intermetallic Pt₂AgCu₅ (I4/mmm) by DFT (PBEsol) -> cell volume per atom 13.0 Å³ per atom
V2GaC (P63/mmc), +3.6% uniaxial strain along [11-20] by PET-OMat-S (machine-learned potential) -> cell volume per atom 12.2 Å³ per atom
BeZnS₂ (beryllium zinc sulfide) (P4̄m2), uniaxially strained by +3% along [001] by PET-OMat-S (machine-learned potential) -> cell volume per atom 17.4 Å³ per atom
GeSn₆C (P3m1), under biaxial strain of +1.2% in the (0001) plane by PET-MAD-S 1.6 (machine-learned potential) -> cell volume per atom 29.2 Å³ per atom
intermetallic TaIr₂Ga (P4/mmm) by r2SCAN meta-GGA -> cell volume per atom 14.8 Å³ per atom
BSi₂As (I4̄2d), under biaxial strain of -0.75% in the (001) plane by HSE06 hybrid DFT -> cell volume per atom 16.0 Å³ per atom
TaP (tantalum phosphide) (R3m) by AM05 -> cell volume per atom 15.5 Å³ per atom
TaNb5Mo4Rh2 (I4/mmm) by PET-MAD-S 1.6 (machine-learned potential) -> cell volume per atom 16.5 Å³ per atom
HgInPSe (R3m) by r2SCAN meta-GGA -> cell volume per atom 27.4 Å³ per atom
intermetallic PtRh (P6̄m2) by optB88-vdW -> cell volume per atom 15.1 Å³ per atom
BaZnO2 (Cmcm) by DFT (PBEsol) -> cell volume per atom 15.2 Å³ per atom [observed: BaZnO2 (P3121): volume = 16.84 Å³/atom (diffraction)]
AuBiTe2 (R-3m) by HSE12 -> cell volume per atom 28.4 Å³ per atom
CGe₃ (P4̄m2) by WC -> cell volume per atom 17.0 Å³ per atom
SC16 GaAs (Pa-3), +2% uniaxial strain along [001] by DFT (PBEsol) -> cell volume per atom 21.0 Å³ per atom [observed: unstrained GaAs (F-43m): volume = 22.59 Å³/atom (diffraction)]
B19 VPt, uniaxially strained by +1.6% along [010] by r2SCAN meta-GGA -> cell volume per atom 14.1 Å³ per atom [observed: unstrained VPt (P4/mmm): volume = 14.08 Å³/atom (diffraction)]
MgHgS2 (Pmn21) by PET-OMAD-S (machine-learned potential) -> cell volume per atom 23.8 Å³ per atom
intermetallic VW (Pm3̄m) by LAK -> cell volume per atom 14.8 Å³ per atom
intermetallic SrIr₂Zn (R3̄m) by r²SCAN+D3(BJ)-ATM -> cell volume per atom 22.5 Å³ per atom
CaZnGe (calcium zinc germanide) (P6₃/mmc) by DFT-LDA -> cell volume per atom 20.1 Å³ per atom
NbVPt8 (Cmmm) by HSE06 hybrid DFT -> cell volume per atom 15.1 Å³ per atom
ScSnTe (scandium tin telluride) (P4/nmm), at 4 GPa by r2SCAN meta-GGA -> cell volume per atom 23.9 Å³ per atom
CsCl-type RhAl, under biaxial strain of -2% in the (111) plane by r2SCAN meta-GGA -> cell volume per atom 12.9 Å³ per atom
2H-ScCuO₂ (P6₃/mmc), uniaxially strained by -3% along [11̄00] by SevenNet-0 (machine-learned potential) -> cell volume per atom 12.9 Å³ per atom [observed: unstrained ScCuO2 (P63/mmc): volume = 12.74 Å³/atom (290 K, diffraction)]
hexagonal Mn₃Ge, under biaxial strain of +1.2% in the (112̄0) plane by DFT (PBEsol) -> cell volume per atom 11.6 Å³ per atom
Cu2Sc2STe3 (C2) by PBEsol0+SOC -> cell volume per atom 22.6 Å³ per atom
intermetallic Pd₃Ag (Pmm2) by r2SCAN meta-GGA -> cell volume per atom 15.5 Å³ per atom
Ca₄GeAs (P4/mmm) by optB88-vdW -> cell volume per atom 29.2 Å³ per atom
Ba₂SiSe₅ (Cm) by r2SCAN meta-GGA -> cell volume per atom 31.1 Å³ per atom
Cs2CaH2F2 (I4/mmm), at 2 GPa by HSE06 hybrid DFT -> cell volume per atom 21.3 Å³ per atom
ordered BaHf₀.₅Zr₀.₅O₃ (Fm3̄m), under biaxial strain of -1% in the (001) plane by MACE-MPA-0+D3(BJ) (machine-learned potential) -> cell volume per atom 14.7 Å³ per atom
intermetallic Ba₂Ni₃ (P3̄m1) by HSE06 hybrid DFT -> cell volume per atom 27.9 Å³ per atom
Li3H3As2 (Pm) by DFT (PBEsol) -> cell volume per atom 15.3 Å³ per atom